Computed values

Crystal  Symmetry  System  measured  Functional  Remark  Result
CoAl intermetallic  Pmm2  -2.25% uniaxial strain along [001]  -  PBEsol  -  N(E) within ~0.2 eV of EF 0.971 states/eV per atom; spin polarization ratio near the Fermi energy -40.73 %; maximum spin magnetic moment on a single atom 1.024 μ_B
IrCu intermetallic  P-1  -  -  r2SCAN  -  N(E) within ~0.2 eV of EF 1.167 states/eV per atom
FeC2N2S2  C2/m  -  -  rev-vdW-DF2  -  E_f 0.14 eV/atom
ordered Sn0.5Ge0.5S0.25Se0.75  Pm  +2.4% biaxial strain in the (001) plane  -  PBE0  -  calculated smallest valence-to-conduction band gap at the same k-point 2.017 eV
gold nickel oxide AuNiO2  P-4m2  +2.4% uniaxial strain along [110]  -  PET-OMat-S (machine-learned potential)  -  atomic volume 13.0 Å3/atom
LiZr2NiIn intermetallic  Cmmm  +1% biaxial strain in the (001) plane  -  PBE  -  unit-cell parameter a 10.23 Å; b-axis length 10.53 Å; unit-cell edge length c 3.468 Å; density 6.451 g/cm^3; ⟨dNN⟩ 2.644 Å; shortest center-to-vertex distance in the Zr coordination polyhedron 2.545 Å
GaSbBN3  P3m1  -  -  PET-OMAD-S (machine-learned potential)  -  E_f 0.05 eV/atom
Pt4Zn3Ga3 intermetallic  P2/m  -  -  PET-OMAD-S (machine-learned potential)  -  Voigt–Reuss–Hill shear modulus 42.70 GPa; Young's modulus (Voigt–Reuss–Hill average) 116.5 GPa
Ir5Sn7 intermetallic  I4mm  -  -  PBE  -  atomic volume 20.5 Å3/atom
DyY  Pm-3m  -  -  PET-OMat-S (machine-learned potential)  not the ground state  E_f 0.13 eV/atom
tantalum tungsten nitride TaWN2  P4/mmm  -  -  TPSS  doubtful: it includes the strain energy of another functional's geometry  E_f -0.33 eV/atom
Fe4Ni intermetallic  I4/mmm  -  -  PBEsol  -  N(E) within ~0.2 eV of EF 0.815 states/eV per atom; spin polarization ratio near the Fermi energy -20.07 %; maximum spin magnetic moment on a single atom 2.490 μ_B
rammelsbergite (NiAs2)  -  -  -  PBE  -  N(E) within ~0.2 eV of EF 0.400 states/eV per atom
HfGeO4  P-4m2  -  -  PBE  doubtful  directionally averaged hole effective mass (harmonic mean) 1.674 m_0
Cs2Sn2Cl3Br3  Pmm2  +2.4% biaxial strain in the (001) plane  -  MS2  -  average electron effective mass 0.25 m_0
CrVO4-type PVO4  Cmcm  -3.6% uniaxial strain along [100], other dimensions held  -  r2SCAN  not the ground state  net magnetic moment μ 0.33 Bohr magnetons per atom
ordered W0.5Mo0.5Te2  P-3m1  +0.8% biaxial strain in the (0001) plane  -  rev-vdW-DF2  -  calculated bandgap energy 0.69 eV
scandium aluminum oxide ScAlO3  R-3  R3 order with 64% unlike pairs  -  mBJ  -  calculated bandgap energy 5.57 eV
ordered PbZnSeTe0.5S0.5  P3m1  -  -  optB88-vdW  -  E_f -0.47 eV/atom
hafnium tantalum aluminum carbide Hf3Ta3Al6C10  P-3m1  -  -  PBEsol  -  density 8.992 g/cm^3; ⟨dNN⟩ 2.101 Å; unit-cell parameter a 3.283 Å; unit-cell edge length c 26.91 Å; average of the 6 shortest interatomic distances from the Ta site 2.291 Å
K2Mg2SbBi  P4mm  -  -  PET-OMat-S (machine-learned potential)  -  Voigt–Reuss–Hill shear modulus 12.80 GPa; Young's modulus (Voigt–Reuss–Hill average) 31.67 GPa; single-crystal elastic constant C11 46.69 GPa; single-crystal elastic constant C12 6.66 GPa; single-crystal elastic constant C13 11.48 GPa; single-crystal elastic constant C33 30.11 GPa
Hf2SSe3  P3m1  -1.5% biaxial strain in the (0001) plane  unstrained Hf2SSe3 (alloy, P-3m1): band gap = 1.35 eV (300 K, optical absorption edge)  B3LYP  -  calculated smallest valence-to-conduction band gap at the same k-point 2.296 eV
VMoC2  P4/mmm  +1.5% biaxial strain in the (110) plane  -  PBE  -  N(E) within ~0.2 eV of EF 0.599 states/eV per atom; avg. Fermi velocity vF 5.057 10⁵ m/s; energy relative to the unstrained structure 9.554 meV/atom; ⟨σ∥⟩ (tension positive) 10.13 GPa
ordered Ta0.125Nb0.875P  Fmm2  -  -  PBE  -  N(E) within ~0.4 eV of EF 0.282 states/eV per atom
vanadium tin selenide VSn2Se6  P-3m1  -  -  PBE+D3(BJ)  -  atomic volume 23.4 Å3/atom
hexagonal BN  -  +3% uniaxial strain along [0001]  -  non-SCC DFTB+LJ (tight binding)  doubtful  directionally averaged hole effective mass (harmonic mean) 0.945 m_0
hafnium zirconium nitride Hf4Zr3N7  R-3m  -  -  MACE-MPA-0 (machine-learned potential)  -  E_f -1.79 eV/atom
BaPd2SbBi  Pmm2  +2.4% biaxial strain in the (001) plane  -  LDA  -  N(E) within ~0.2 eV of EF 0.567 states/eV per atom
CoNiCu  P3m1  -2% uniaxial strain along [1-100]  -  PBEsol  -  N(E) within ~0.2 eV of EF 1.110 states/eV per atom; avg. Fermi velocity vF 2.966 10⁵ m/s; spin polarization ratio near the Fermi energy -68.13 %; maximum spin magnetic moment on a single atom 1.623 μ_B
titanium vanadium oxide TiVO4  I-4m2  -  -  MACE-MPA-0 (machine-learned potential)  -  single-crystal elastic constant C11 193.1 GPa; single-crystal elastic constant C12 224.1 GPa; single-crystal elastic constant C13 133.6 GPa; single-crystal elastic constant C33 183.7 GPa; single-crystal elastic constant C44 10.32 GPa
tungsten niobium sulfide WNbS4  P-6m2  -  -  PBEsol  doubtful: it includes the strain energy of another functional's geometry  E_f -1.02 eV/atom
tantalum niobium oxide TaNbO5  Pm  -  -  HSE06@PBE  -  calculated smallest valence-to-conduction band gap at the same k-point 4.225 eV